First-principles data

Formula & Space group & System & Functional & Remark & Result & lab value \\
\hline
hexagonal Mg₉Si₅ & P6₃/m, hexagonal & point defect Al_Si (site 2 of 3), 1 of 10 replaced & r²SCAN+SOC & - & energy of substitution 0.74 eV & - \\
rhombohedral La₂SeF₂Cl₂ & R-3m, rhombohedral & - & vdW-DF2 & without LO-TO splitting & highest-frequency Γ mode without LO–TO splitting 296 1/cm & - \\
MgY4Te5 & I4/m & neutral B interstitial, 30-atom cell, from the pure elements & HSE06 hybrid DFT & doubtful: it includes the strain energy of another functional's geometry & E_f 1.06 eV & - \\
trigonal Sc₃Co₂Zn₃ & P31m, trigonal & point defect In_Zn, 1 of 9 replaced & DFT (PBEsol) & - & density of states within about 0.4 eV of the Fermi energy 0.797 states/eV per atom & - \\
Föppl-structure LiO & - & point defect Cu_Li (site 2 of 2), 25% Cu doping & HSE03 & - & theoretical widest band gap in the vicinity of the Fermi level 2.554 eV; theoretical HOMO-LUMO energy gap ΔEHL 0.581 eV; total spin magnetic moment of the cell 2 Bohr magnetons; maximum spin magnetic moment on a single atom 0.829 Bohr magnetons & undoped LiO (P63/mmc): optical gap = 3.0 eV (powder, 295 K, UV/Vis diffuse reflectance) \\
cubic BaSrSi(110) & F-43m, cubic & 10.9-Å-thick slab & DFT (PBEsol) & - & electron affinity χ 2.47 eV & - \\
Ba4In2O & P21/m & neutral N interstitial, 28-atom cell & HISS & - & density of states within about 0.4 eV of the Fermi energy 0.522 states/eV per atom & - \\
TaNb3O8 & Immm & (001) surface, 3.5 Å film & optPBE-vdW & - & density of states within about 0.2 eV of the Fermi energy 0.662 states/eV per atom & - \\
orthorhombic Pt₁₃Ni₃ & Amm2, orthorhombic & neutral point defect V_Ni (next to 1 Ni and 11 Pt), 32-atom simulation cell, Ni-rich chemical potentials & HSE06 hybrid DFT & doubtful: it includes the strain energy of another functional's geometry & E_f 1.41 eV & - \\
hexagonal Ni₃In(0001) & - & 6.2-Å-thick slab & r2SCAN meta-GGA & - & avg. NN distance rNN 2.514 angstrom; film thickness measured between the outermost atomic centers 4.612 angstrom; min. internuclear distance 2.474 angstrom & - \\
cubic Co₃CuN & Pm-3m, cubic & - & DFT (PBEsol) & - & density of states within about 0.4 eV of the Fermi energy 1.093 states/eV per atom; spin polarization near the Fermi level -52.58 %; maximum spin magnetic moment on a single atom 1.251 Bohr magnetons & - \\
tetragonal Sc₄AsS₄ & I4/m, tetragonal & point defect Ge_As, 1 of 4 replaced & DFT-LDA & doubtful: it includes the strain energy of another functional's geometry & energy of substitution 1.61 eV & - \\
orthorhombic Zr₂TiRh₃ & Immm, orthorhombic & - & DFT (PBEsol) & - & volume per atom 16.6 Å³/atom & - \\
Sn3Se2S2 & P-1 & - & DFT (PBEsol) & - & volume per atom 26.1 Å³/atom & - \\
BaRuO4F & C2/m & neutral F vacancy, 28-atom cell & r2SCAN meta-GGA & - & total spin magnetic moment of the cell 5 Bohr magnetons; maximum spin magnetic moment on a single atom 0.564 Bohr magnetons & - \\
monoclinic IrBi₂O₆ & Pc, monoclinic & - & HISS & - & density of states within about 0.4 eV of the Fermi energy 0.182 states/eV per atom & - \\